Computed values

DFT (r2SCAN) run on SmGaO₃ (R-3c) finished: ΔE_f = -2.94 eV per atom
r²SCAN+rVV10 run on CuGaSiTe₄ (Pc) finished: ΔE_f = -0.21 eV per atom
r²SCAN+U run on ZnFe2(AsO4)2(OH)2 (P21/c) finished: net spin moment = 0.00 Bohr magnetons per atom
DFT (r2SCAN) run on Ti₆Ga₂O (Fm-3m) finished: net spin moment = 0.00 Bohr magnetons per atom
hybrid DFT (HSE06) run on NaLaBiSb₃O₁₁ (P23) finished: calculated band gap E_g = 2.94 eV
r²SCAN+rVV10 run on InGaTiO₅ (Pnma) finished: mass density = 5.98 g cm⁻³, formation energy with respect to competing phases = 58 meV per atom, E_coh = 5.59 eV per atom
DFT (r2SCAN) run on Mg₂PtO₄ (Imma) finished: net spin moment = 0.00 Bohr magnetons per atom
DFT (r2SCAN) run on La2IrAg (P21/m) finished: mass density = 9.01 g cm⁻³, formation energy with respect to competing phases = 28 meV per atom, E_coh = 5.05 eV per atom, D(E_F) = 0.72 per eV per atom
DFT (r2SCAN) run on Li₂IrO₃ (P2₁/m) finished: bulk elastic modulus = 134 GPa; vs experimental value: Li2IrO3 (C2/m): bulk modulus 106 GPa (single crystal, synchrotron single-crystal XRD to 3.8 GPa)
DFT (r2SCAN) run on Li₃Ni₂Ga₃ (R-3m) finished: bulk elastic modulus = 79 GPa
r²SCAN+rVV10 run on Cu2WTe4 (I-42m) finished: mass density = 7.01 g cm⁻³, formation energy with respect to competing phases = 34 meV per atom, E_coh = 3.87 eV per atom
r²SCAN+rVV10 run on RuSbI(211) slab (P2₁3) (remark: may be polar) finished: surface formation energy = 1.11 J/m2
r²SCAN+D4 run on AsPSe₃ (P2₁/c) finished: V/N = 26.1 A^3/atom
DFT (r2SCAN) run on NiGa₁₆TiSn₆O₄₀(101) slab (P1), treated as non-magnetic (remark: may be polar) finished: surface formation energy = 1.19 J/m2
hybrid DFT (HSE06) run on KNb₃Mo₂O₁₄ (R-3m) finished: calculated band gap E_g = 3.64 eV
an optimally tuned hybrid (PBE-based) run on roquesite (CuInS₂) finished: tuned fraction of short-range exact exchange = 24.7 %, WF spread Ω for the orbital used to tune the hybrid = 3.83 Å²
DFT (r2SCAN) run on Mn₄Co₅Sb₄ (I4/m) finished: shear modulus G = 27 GPa, elastic modulus (E) = 70 GPa
r²SCAN+rVV10 run on HoAsO₄ (I4₁/a) finished: electron density-of-states effective mass = 0.46 mₑ, valence-band DOS effective mass = 7.07 mₑ, minimum energy separation to the next conduction band for states near the CBM = 1.60 eV, effective electron mass m_n* in the direction of lowest mass = 0.46 mₑ, maximum directional electron effective mass = 0.51 mₑ, energy of the lowest opposite-spin conduction state above the conduction band minimum = 0.00 eV
hybrid DFT (HSE06) run on K₅In(CN₂)₃ (P1) finished: calculated direct gap E_g^dir = 3.69 eV, bandgap calculated with spin–orbit coupling (SOC) = 3.61 eV
DFT (r2SCAN) run on CuZn₇SnGe₇N₁₅ (P1), treated as non-magnetic finished: mass density = 6.19 g cm⁻³, E_coh = 3.97 eV per atom
HSEsol run on Al₁₅BiSb₈As₈ (C2) finished: ΔE_f = -0.35 eV per atom
r²SCAN+D4 run on BiOF (Pnma) finished: mass density = 8.48 g cm⁻³, formation energy with respect to competing phases = 55 meV per atom; vs experimental value: BiOF (zavaritskite, P4/nmm): density 9 g/cm³ (measured specific gravity)
the study of a defect in HSE06 (in r²SCAN's lattice) run on ZnGaPS (Pmn2₁), Cu_Zn finished: acceptor transition level of the defect above the valence band maximum (HSE06) = 0.40 eV, distance of the deepest charge transition level from the closer band edge, calculated with HSE06 = 0.40 eV
r²SCAN+rVV10 run on NaSb₂Te₂ (R-3m) finished: calculated direct gap E_g^dir = 0.48 eV